Computed values

## MgSnO2 (space group P4mm), at p = 2 GPa
PBEsol+D3 results
calculated band gap Eg: 0.94 eV

## fluorite-type LuH2 (space group Fm-3m)
WC results
D(E) averaged from about 0.2 eV below to about 0.2 eV above EF: 0.193 states/eV per atom
mean Fermi speed: 7.155 10⁵ m/s

## ordered W0.75Mo0.25O3 (space group Cm), under uniaxial strain of +1.2% in the [100] direction
GGA-PBEsol results
remark: doubtful
hole eff. mass (directional harmonic avg.): 1.765 mₑ

## Ta3WMo4N4 (space group P4mm)
PET-MAD-S 1.6 (machine-learned potential) results
polycrystalline shear modulus in the Voigt-Reuss-Hill approximation: 141.6 GPa
E_VRH: 358.8 GPa
second-order elastic constant C11: 437.8 GPa
second-order elastic constant C12: 219.5 GPa
second-order elastic constant C13: 140.4 GPa
second-order elastic constant C33: 436.5 GPa

## CaF2-type NiSi2, under uniaxial strain of -1.5% in the [001] direction
PET-MAD-S 1.6 (machine-learned potential) results
lowest zone-center optical phonon frequency (negative if imaginary): 323.4 cm^-1

## TaTi2C2N (space group P-3m1)
PW91 results
D(E) averaged from about 0.2 eV below to about 0.2 eV above EF: 0.354 states/eV per atom

## stannite Cu2ZnSnS4
DFT-LDA results
relative energy vs. the I-4 polymorph: 2.65 meV/atom

## SnPtS4, two-dimensional structure, under an in-plane biaxial strain of -1%
GGA-PBEsol results
E_strain: 2.446 meV/atom
avg. in-plane σ2D (tension > 0): -1.058 N/m

## Cs2AuO4 (space group I4/mmm)
GGA-PBEsol results
D(E) averaged from about 0.2 eV below to about 0.2 eV above EF: 1.338 states/eV per atom

## ordered Ga0.5Al0.5N (space group Pmn21), at p = 4 GPa
GGA-PBEsol results
lowest zone-center optical phonon frequency (negative if imaginary): 155.7 cm^-1
average high-frequency dielectric constant: 5.068
static refractive index n(0) averaged over directions: 2.251
experiment: Ga0.5Al0.5N (alloy, P63mc): electronic permittivity 4.4 (film, in the basal plane, infrared ellipsometry)

## Al2PAs (space group P3m1), -1% uniaxial strain along [0001]
GW (G0W0@PBE) results
calculated min. direct gap: 2.709 eV

## delafossite PdCoO2 (space group R-3m), -3% uniaxial strain along [1-100]
GGA-PBEsol results
remark: doubtful
D(E) averaged from about 0.2 eV below to about 0.2 eV above EF: 0.167 states/eV per atom

## MgCd2SeTe2 (space group P3m1)
PET-MAD-S 1.6 (machine-learned potential) results
lowest zone-center optical phonon frequency (negative if imaginary): 27.06 cm^-1

## Cd3Be3S5Se (space group P3m1)
GGA-PBEsol results
lowest zone-center optical phonon frequency (negative if imaginary): 29.39 cm^-1
average high-frequency dielectric constant: 6.088
static refractive index n(0) averaged over directions: 2.467

## La2Ag4CaCd (space group P4/mmm)
MACE-MPA-0 (machine-learned potential) results
polycrystalline shear modulus in the Voigt-Reuss-Hill approximation: 14.21 GPa
E_VRH: 38.80 GPa
second-order elastic constant C11: 70.51 GPa
second-order elastic constant C12: 35.14 GPa
second-order elastic constant C13: 38.08 GPa
second-order elastic constant C33: 67.65 GPa

## TaSiC2 (space group P63mc), +2.4% isotropic strain within the (0001) plane
SevenNet-0 (machine-learned potential) results
remark: doubtful: it relaxed to a cell whose proportions differ from the given one's by over 8%
atomic volume: 12.2 A^3/atom